DFT results

DFT-r2SCAN run on YAuTe2 (space group Cm) finished: calculated Eg^dir = 0.57 eV
DFT-HSE06 run on KBaVO4 (space group Pnma) finished: calculated Eg^dir = 5.65 eV, bandgap calculated with spin–orbit coupling (SOC) = 5.64 eV
r²SCAN+U run on Mg2CoV2O8 (space group Cmce) finished: calculated Eg^dir = 2.80 eV
DFT-HSE06 run on KSbSe2 (space group P-1) finished: calculated Eg^dir = 2.10 eV, bandgap calculated with spin–orbit coupling (SOC) = 2.02 eV
DFT-HSE06 run on defect pyrochlore KNbO3 finished: calculated Eg^dir = 4.96 eV, bandgap calculated with spin–orbit coupling (SOC) = 4.63 eV, crystallographic density Dx = 4.06 g cm⁻³, energy relative to the most stable decomposition products = 38 meV per atom [experiment: KNbO3 (rhombic, Amm2): density = 4.64 g/cm³]
DFT-HSE06 run on NaPb2BiO6 (space group R3) finished: calculated Eg^dir = 2.21 eV, bandgap calculated with spin–orbit coupling (SOC) = 1.56 eV, crystallographic density Dx = 8.58 g cm⁻³, energy relative to the most stable decomposition products = 36 meV per atom
DFT-HSE06 run on Sr3Ga2O6 (space group I4/mmm) finished: calculated Eg^dir = 3.59 eV, crystallographic density Dx = 5.54 g cm⁻³, energy relative to the most stable decomposition products = 40 meV per atom
DFT-HSE06 run on KZn4SbO7 (space group P63mc) finished: calculated Eg^dir = 2.88 eV
DFT-HSE06 run on clinopyroxene CaCoGe2O6 finished: calculated Eg^dir = 3.46 eV, crystallographic density Dx = 4.69 g cm⁻³, energy relative to the most stable decomposition products = -3 meV per atom
DFT-HSE06 run on Cd2Zn2TeSe3 (space group C2) finished: calculated Eg^dir = 1.70 eV, bandgap calculated with spin–orbit coupling (SOC) = 1.53 eV, crystallographic density Dx = 5.47 g cm⁻³, energy relative to the most stable decomposition products = 27 meV per atom
DFT-HSE06 run on CaMoO4 (space group I41/amd) finished: calculated Eg^dir = 5.28 eV [experiment: CaMoO4 (tetragonal scheelite, I41/a): band gap = 3.79 eV (powder, UV-vis diffuse reflectance)]
DFT-HSE06 run on Sr3GaP3 (space group Cmce) finished: calculated Eg^dir = 1.38 eV
DFT-HSE06 run on Cu2SnSeS2 (space group Cmc21) finished: calculated Eg^dir = 0.81 eV, bandgap calculated with spin–orbit coupling (SOC) = 0.81 eV, crystallographic density Dx = 5.02 g cm⁻³, energy relative to the most stable decomposition products = 7 meV per atom
DFT-HSE06 run on Zr2MoO6 (space group P-1) finished: calculated Eg^dir = 1.88 eV, crystallographic density Dx = 6.17 g cm⁻³
DFT-HSE06 run on MgHg4Te5 (space group I-4) finished: calculated Eg^dir = 0.57 eV
DFT-HSE06 run on C5H8O4 (space group P21/c) finished: calculated Eg^dir = 4.83 eV
DFT-HSE06 run on normal spinel MgIn2S4 finished: calculated Eg^dir = 2.75 eV, bandgap calculated with spin–orbit coupling (SOC) = 2.73 eV
DFT-HSE06 run on BaBi2O6 (space group P-31m) finished: calculated Eg^dir = 2.86 eV [experiment: optical gap = 1.93 eV (diffuse reflectance)]
DFT-HSE06 run on HgSb4Te7 (space group P-3m1) finished: calculated Eg^dir = 0.22 eV, bandgap calculated with spin–orbit coupling (SOC) = 0.07 eV
DFT-HSE06 run on Na2Y(CO3)F3 (space group Pbca) finished: calculated Eg^dir = 7.47 eV
DFT-HSE06 run on VSi23O48 (space group P1) finished: calculated Eg^dir = 3.10 eV
DFT-HSE06 run on Ca3AlSb3 (space group Pnma) finished: calculated Eg^dir = 0.81 eV, bandgap calculated with spin–orbit coupling (SOC) = 0.60 eV, crystallographic density Dx = 4.09 g cm⁻³, energy relative to the most stable decomposition products = -16 meV per atom [experiment: band gap = 0.65 eV, density = 4.14 g/cm³ (theoretical density from unit cell)]
DFT-HSE06 run on monoclinic LaTaO4 (space group P21/c) finished: calculated Eg^dir = 5.17 eV
DFT-HSE06 run on BaZnGeSe4 (space group Ama2) finished: calculated Eg^dir = 2.63 eV, bandgap calculated with spin–orbit coupling (SOC) = 2.29 eV [experiment: band gap = 2.46 eV (powder)]